Simulation summary

When BaPt₃Si (P4/nmm) is calculated with SevenNet-0 (machine-learned potential), the atomic volume is 20.8 Å³/atom.
We ran r²SCAN+D3(BJ) on 3R-MoSe2 (R3m) (+1% uniaxial strain along [0001]) and found that its atomic volume is 20.6 Å³/atom.
In the lab, NbCo2 (Fd-3m) shows a volume of 12.95 Å³/atom (diffraction). When C15 NbCo2 (Fd-3m) is calculated with r²SCAN, the atomic volume is 12.4 Å³/atom.
When CaPb₂S₃ (I4/mmm) is calculated with r²SCAN, the atomic volume is 25.6 Å³/atom.
When Ti₃VMo₄Pd₄ (P1̄) is calculated with r²SCAN, the atomic volume is 15.2 Å³/atom.
When Mo₂FePt₉ (P4/mmm) is calculated with r²SCAN, the atomic volume is 15.2 Å³/atom.
We ran GGA-PBEsol on MnCd₂Bi₃S₆ (C2/m) (remark: not the ground state) and found that its atomic volume is 23.6 Å³/atom.
We ran r²SCAN on Al₃B₂Sb₅ (I4̄m2) and found that its atomic volume is 24.7 Å³/atom.
When AgCuAl2Se4 (Amm2) is calculated with r²SCAN, the atomic volume is 23.1 Å³/atom.
We ran BEEF-vdW on Nb₂Sn₃Te₁₀ (P3̄m1) and found that its atomic volume is 32.1 Å³/atom.
Experiment gives Sb2Se2Te (R3m) a volume of 28.79 Å³/atom (diffraction). When Sb₂Se₂Te (R3m) is calculated with rev-vdW-DF2, the atomic volume is 28.8 Å³/atom.
When YSc₂Al₂N₅ (C2/m) (+0.5% (001) biaxial strain) is calculated with GGA-PBEsol, the atomic volume is 10.8 Å³/atom.
When BaSr₂Ti₃O₉ (P3̄m1) (+1.6% (0001) biaxial strain) is calculated with GGA-PBEsol, the atomic volume is 12.3 Å³/atom.
We ran r²SCAN on Sc₂Bi₂TeSe (P4mm) (+2% (100) biaxial strain) and found that its atomic volume is 26.7 Å³/atom.
We ran HSE06 on Mg₃HgSSe₃ (Pm) and found that its atomic volume is 26.1 Å³/atom.
Experiment gives C6H11NO5 (P1) at ambient pressure a volume of 8.15 Å³/atom (150 K, diffraction). We ran PET-OMat-S+D3(BJ) (machine-learned potential) on C₆H₁₁NO₅ (P1) (under 4 GPa pressure) and found that its atomic volume is 7.1 Å³/atom.